Computed values

Q: What does r2SCAN meta-GGA give for MgTa2Sn [P4/mmm] (on the lattice of MgZr2Sn)?
A: The calculated band gap is 0.00 eV.

Q: What does vdW-DF2 give for VNO5 [P4/nmm]?
A: The hole mass (harmonic mean over directions) is 2.150 m_e.

Task: estimate the HSE06 hybrid DFT result for SrGaAlTe4 [P4/nbm].
Answer: calculated smallest direct gap 1.425 eV, hole mass (harmonic mean over directions) 0.281 m_e, shear modulus (Hill average) 15.55 GPa, Young's modulus (Hill average) 38.57 GPa, elastic constant C11 37.24 GPa and elastic constant C12 17.46 GPa

Task: estimate the HSE06 hybrid DFT result for YScPdAg [Amm2].
Answer: calculated band gap 0.00 eV

Q: What does RPA@r2SCAN give for Hf4AsPTe4 [C2/m]?
A: The energy of mixing from Hf2PTe2 and Hf2AsTe2 in the R-3m structure is -1.354 meV/atom.

Task: estimate the AM05+SOC result for RuTaCN [Amm2].
Answer: density of states within about 0.2 eV of the Fermi level 0.490 states/eV per atom

Task: estimate the DFT (PBEsol) result for Hf2TaCN2 [I4mm] (in the Hf2ZrCN2 lattice).
Answer: density of states within about 0.2 eV of the Fermi level 0.278 states/eV per atom, Drude plasma energy (mean over directions) 6.650 eV, Drude plasma energy (in the basal plane) 7.747 eV, Drude plasma energy (along c) 3.555 eV, resistivity times mean free path, ρλ (mean over directions) 9.516 10⁻¹⁶ Ω m² and resistivity times mean free path, ρλ (in the basal plane) 7.270 10⁻¹⁶ Ω m²

Task: estimate the RPA@r2SCAN result for Sc2OS [R-3m] (remark: doubtful: it includes the strain energy of another functional's geometry).
Answer: formation energy -2.48 eV per atom

Task: estimate the HSE06 hybrid DFT result for Sr2CdO2ClBr [I4mm].
Answer: mean electron effective mass 0.31 electron masses

Q: What does PET-MAD-S 1.6+D3(BJ) (machine-learned potential) give for AgNCO [P2_1/m]?
A: The volume is 14.0 Å³ per atom.
In experiments on AgNCO (P21/m), the volume is 14.89 Å³/atom (diffraction).

Q: What does HSE06 hybrid DFT give for BaS2 [Immm] (+3.6% isotropic strain within the (010) plane)?
A: The calculated band gap is 2.06 eV.
Measurements on BaS2 (C2/c) find a band gap of 2.72 eV (nanostructure, diffuse reflectance).

Q: What does GFN1-xTB (tight binding) give for In4NPAs2 [R3m] (+1% axial strain in the [1-100] direction)?
A: The volume is 24.5 Å³ per atom.

Task: estimate the DFT (PBEsol) result for Ca3Ga2O6 [I4/mmm].
Answer: mean electron effective mass 0.37 electron masses

Q: What does LAK give for WCu5 [R32]?
A: The net magnetic moment is 0.23 μB per atom.

Task: estimate the DFT (PBEsol) result for TiZr [P2_1/m] (in the TiTa lattice) (remark: doubtful).
Answer: electron-phonon coupling constant λ 1.430 and electrons' mean free path at 300 K 1.219 nm

Task: estimate the MEAM (force field) result for MnNi4 [I4/m].
Answer: bulk modulus 184 GPa

Task: estimate the r2SCAN meta-GGA result for In3Ga2Sb5 [I-4m2].
Answer: formation energy -0.22 eV per atom

Q: What does HSE06 hybrid DFT give for RbKPdC2 [P3m1] (remark: without LO-TO splitting)?
A: The highest zone-center phonon frequency is 1913 cm⁻¹.
When RbKPdC2 (alloy, P-3m1) is measured, the highest zone-centre phonon is 1842 cm⁻¹ (Raman).

Q: What does r2SCAN meta-GGA give for Pd5Tl [Cmmm]?
A: The lowest optical phonon at the zone centre (negative if imaginary) is 93.71 cm⁻¹.

Q: What does r2SCAN meta-GGA give for CdHgSeTe [Pm] (+0.8% axial strain in the [001] direction)?
A: The lowest optical phonon at the zone centre (negative if imaginary) is 18.54 cm⁻¹.

Task: estimate the r2SCAN+D4 result for CsRb2SbF6 [R3].
Answer: highest zone-centre vibration of the computed cell 464.2 cm⁻¹

Task: estimate the r2SCAN+D3(BJ) result for Ge2SSe3 [Pm] (in the Hf2SSe3 lattice) (remark: without LO-TO splitting).
Answer: highest zone-center phonon frequency 308 cm⁻¹

Q: What does optPBE-vdW give for ScZr4Cd [Cmmm]?
A: The formation energy is -0.05 eV per atom.

Q: What does EAM (force field) give for TaPt3 [P4/mmm] (remark: doubtful: it relaxed to a cell whose proportions differ from the given one's by over 8%)?
A: The lowest optical phonon at the zone centre (negative if imaginary) is 57.54 cm⁻¹.

Q: What does OFR2 give for Cs3KAu2AsP [Pm]?
A: The calculated band gap is 0.89 eV.

Task: estimate the r2SCAN meta-GGA result for ScAlN2 [P-4m2] (+2% equibiaxial strain in (001), other strain components zero).
Answer: calculated band gap 2.54 eV

Task: estimate the DFT (PBEsol) result for CaCrMnP2 [I-4m2].
Answer: density of states within about 0.2 eV of the Fermi level 0.576 states/eV per atom, spin polarisation near the Fermi level -2.19 % and largest spin moment on one atom 1.638 μB

Task: estimate the DFT (PBEsol) result for Ta5Mo3 [Pmm2].
Answer: volume 16.7 Å³ per atom

Task: estimate the HISS result for Ge3Ga3Sb3SeS2 [P31m] (+1% axial strain in the [11-20] direction).
Answer: calculated smallest direct gap 1.048 eV

Task: estimate the DFT (PBEsol) result for GaAl4As2N3 [C2] (remark: without LO-TO splitting).
Answer: highest zone-center phonon frequency 633 cm⁻¹

Q: What does rev-vdW-DF2 give for Mo3Ni2 [C2/m] (remark: doubtful: it includes the strain energy of another functional's geometry)?
A: The formation energy is -0.03 eV per atom.

Task: estimate the DFT (PBEsol) result for HfZrAuZn [P4mm] (remark: without LO-TO splitting).
Answer: highest zone-center phonon frequency 174 cm⁻¹